First-principles data

## LaRu (Pm-3m)
DFT-PBE results
volume: 22.6 Å^3/atom

## Ta6N2H (P-31m)
DFT-r2SCAN results
volume: 13.3 Å^3/atom

## LaCo2B2 (I4/mmm)
DFT-r2SCAN results
volume: 13.2 Å^3/atom

## La2ZnO3S (R3m)
DFT-r2SCAN results
volume: 17.9 Å^3/atom

## Pb2CdTeO6 (R-3)
r2SCAN+rVV10 results
volume: 13.9 Å^3/atom

## Ba2NiNbO6 (Fm-3m)
DFT-r2SCAN results
volume: 12.9 Å^3/atom

## RhInSn (Fmmm)
DFT-r2SCAN results
volume: 19.8 Å^3/atom

## Rb2RaH4 (I-42d)
r2SCAN+rVV10 results
volume: 21.9 Å^3/atom

## CsCo2P2 (I4/mmm), spin-paired calculation
DFT-PBE results
volume: 20.1 Å^3/atom

## GeNF (R-3m)
r2SCAN+D4 results
volume: 13.0 Å^3/atom

## Pt5SiSb2 (I4/mcm)
DFT-r2SCAN results
volume: 18.7 Å^3/atom

## ZnSbF7 (Imma)
r2SCAN+rVV10 results
volume: 14.7 Å^3/atom

## Y2GeBr2 (R-3m)
r2SCAN+rVV10 results
volume: 28.7 Å^3/atom

## Rh3SnB (P4/mbm)
DFT-r2SCAN results
volume: 13.9 Å^3/atom

## Ba3ZrTi2O9 (Cm)
r2SCAN+rVV10 results
volume: 13.3 Å^3/atom

## ThRu3B2 (P6/mmm)
DFT-r2SCAN results
volume: 13.5 Å^3/atom
measured: volume 13.54 Å³/atom (diffraction)

## YSI (R-3m)
HSE06+D3 results
volume: 29.7 Å^3/atom

## EuScSb (I4/mmm)
DFT-r2SCAN results
volume: 28.6 Å^3/atom

## U2N2ICl (P4mm)
r2SCAN+rVV10 results
volume: 20.8 Å^3/atom

## Y2Zr3Pt3 (Cmcm)
DFT-r2SCAN results
volume: 21.3 Å^3/atom

## PaOs (Pm-3m)
DFT-PBE results
volume: 20.4 Å^3/atom

## Gd2CBr2 (P-3m1)
r2SCAN+rVV10 results
volume: 24.4 Å^3/atom

## GeNbS2 (P-6m2)
DFT-r2SCAN results
volume: 18.9 Å^3/atom

## BaScSb (I4/mmm)
DFT-PBE results
volume: 33.3 Å^3/atom

## Zr2N2Se (P63/mmc)
r2SCAN+rVV10 results
volume: 15.2 Å^3/atom

## SrPdP (P2_1/c)
DFT-r2SCAN results
volume: 23.3 Å^3/atom

## Cs7Li2Si2O8 (P-1)
DFT-PBE results
volume: 35.2 Å^3/atom

## HoInCl6 (R-3)
r2SCAN+rVV10 results
volume: 25.4 Å^3/atom

## Ni5Zn3Ge2 (R-3m)
DFT-r2SCAN results
volume: 11.8 Å^3/atom

## PtIn3 (Cmce)
DFT-PBE results
volume: 23.5 Å^3/atom

## ScIr6P4 (P-6)
DFT-r2SCAN results
volume: 14.5 Å^3/atom

## ScTiN2 (I4_1/amd)
DFT-r2SCAN results
volume: 10.3 Å^3/atom